{"compound": "spinel Sn3N4", "space_group": "Fd-3m", "method": "HSE06@PBE", "theoretical minimum direct band gap [eV]": 1.210, "experiment": "band gap 1.6 eV (powder, soft X-ray absorption and emission spectroscopy)"}
{"compound": "monoclinic Hf5C5O2", "space_group": "C2/m", "method": "AM05", "formation energy per atom [eV per atom]": -1.3}